HSE06 hybrid DFT run on PbBi2S4 in R-3m finished: calculated smallest direct gap = 1.361 eV
r2SCAN+rVV10 run on C8H4N2S2 in P2_1/c, at a pressure of 2 GPa (remark: doubtful) finished: effective mass of electrons = 3.86 m₀
TASK run on BaAl2Fe2O7 in P6_3/m, at a pressure of 4.5 GPa finished: effective mass of electrons = 4.34 m₀
GGA-PBEsol run on MoNi3 in Pmmn, under biaxial strain of +2.4% in the (010) plane finished: density of states within about 0.2 eV of the Fermi energy = 0.707 states/eV per atom, E(ε) − E(0) = 18.28 meV per atom, average in-plane stress (σxx + σyy)/2 (tensile > 0) = 10.71 GPa
PET-MAD-S 1.6 (machine-learned potential) run on Al5As4Sb in I-4, +0.75% uniaxial strain along [001] finished: volume = 24.2 Å³/atom
PBEsol+DMFT run on Mn2Rh3Ge in P-3m1, at a pressure of 3 GPa finished: largest paramagnetic-state d-shell local moment at long times = 3.857 μ_B, largest instantaneous d-electron local moment = 3.971 μ_B
GGA-PBEsol run on PuSn3 in Pm-3m (remark: not the ground state) finished: a-axis length = 4.591 Å, D_calc = 10.30 g/cc, mean nearest-neighbor separation = 3.247 Å [measured: a = 4.63 Å, density 9.96 g/cm³ (AuCu3 type, from X-ray cell)]
GGA-PBEsol run on manganese aluminum in Pm-3m, under biaxial strain of -0.5% in the (110) plane finished: calculated band gap = 0.00 eV
PBEsol+SOC run on Eu2H3Cl in P-3m1, biaxially strained by +2.4% in the (0001) plane, cell otherwise fixed finished: calculated band gap = 0.00 eV
RS-DDH run on Ba2Sc2O5 in Pbam, at a pressure of 6 GPa finished: E_onset (α = 10 μm⁻¹) = 6.174 eV, optical reflectivity at a wavelength of 589 nm = 10.71 %, refractive index at 589 nm = 1.973, imaginary refractive index (589 nm) = 0.000, refractive index at 193 nm = 2.532, imaginary refractive index (193 nm) = 0.207
MACE-MPA-0 (machine-learned potential) run on Mg2DyIn3 in Cmmm finished: formation enthalpy = -0.28 eV/atom
GLLB-SC run on Zr2PtS4Se2 in Cm finished: harmonic average of the effective mass of holes over crystal directions = 0.524 m₀
HSE06 hybrid DFT run on TiFeIrZn in F-43m, tetrahedral magnetic structure (remark: doubtful) finished: energy difference E − E(ferromagnetic start) = -210.4 meV per Fe atom
v2-sregTM run on CaMg2Hf9O3 in P-3m1 finished: density of states within about 0.4 eV of the Fermi energy = 0.665 states/eV per atom
r2SCAN meta-GGA run on Ge2Si in P6_3/mmc, lattice fixed to that of Ni2Si finished: density of states within about 0.2 eV of the Fermi energy = 0.352 states/eV per atom
HSE06 hybrid DFT run on GaAlSTeSe in P1 finished: calculated band gap = 3.07 eV
r2SCAN meta-GGA run on HfZrB in P2/m, under biaxial strain of +0.8% in the (001) plane finished: volume = 16.8 Å³/atom
HSE06 hybrid DFT run on MnS6F2 in C2/m, ↑↓↑↓ spin stacking of (001) planes finished: net magnetic moment μ = 0.00 μB/atom
GGA-PBEsol run on TiWAl6 in C2/m, +0.5% uniaxial strain along [100] finished: density of states within about 0.2 eV of the Fermi energy = 0.236 states/eV per atom, E(ε) − E(0) = 0.276 meV per atom, uniaxial stress (+ tensile, − compressive) = 1.218 GPa
HSE06 hybrid DFT run on T-yttrium niobate, under biaxial strain of -1% in the (001) plane finished: calculated smallest direct gap = 5.690 eV, median ħω of optical transitions = 9.925 eV [measured: unstrained YNbO4 (monoclinic fergusonite, C2/c): band gap 4.55 eV (powder, UV-vis diffuse reflectance)]
GGA-PBEsol run on FePd4Au in Pmmm, spin spiral, turn angle 90° finished: maximum local spin moment = 3.156 μ_B, energy difference E − E(ferromagnetic start) = 70.19 meV per Fe atom
HSE06 hybrid DFT run on Pr2Zr2O5S2 in I4/mmm finished: calculated band gap = 3.01 eV
r2SCAN meta-GGA run on K2NiF4-type Ca2GeO4 in I4/mmm, +1.5% biaxial strain in the (001) plane finished: effective mass of electrons = 0.43 m₀
HSE06 hybrid DFT run on Cr3As in Pm-3n finished: calculated band gap = 0.00 eV
rev-vdW-DF2 run on Zr4S4Se3Te in P3m1 finished: density of states within about 0.4 eV of the Fermi energy = 0.220 states/eV per atom
r2SCAN meta-GGA run on MnPd2Al4 in R-3m, ↑↓↑↓ spin stacking of (0001) planes (remark: doubtful: it includes the strain energy of another functional's geometry) finished: total energy relative to the ferromagnetically initialized calculation = -46.96 meV per Mn atom
rev-vdW-DF2 run on PbP2O6F2 in P-3 finished: formation enthalpy = -2.04 eV/atom
r2SCAN meta-GGA run on Hf2GeSiO8 in I-4, biaxially strained by +1.5% in the (001) plane, cell otherwise fixed finished: effective mass of electrons = 1.38 m₀
PET-OMAD-S (machine-learned potential) run on AlIn2N3 in Cmc2_1 finished: formation enthalpy = -0.50 eV/atom
GGA-PBEsol run on PdAu2In2 in P-3m1, lattice fixed to that of CoAu2In2 finished: density of states within about 0.2 eV of the Fermi energy = 0.351 states/eV per atom
DD-r2SCANH run on C24H12B2N4S4 in P-1, at a pressure of 2 GPa (remark: doubtful: the k-mesh, or the interpolation on it, may be too coarse) finished: calculated band gap = 1.26 eV
GGA-PBEsol run on PbZn2SnSe4 in Pmmm finished: formation enthalpy = -0.33 eV/atom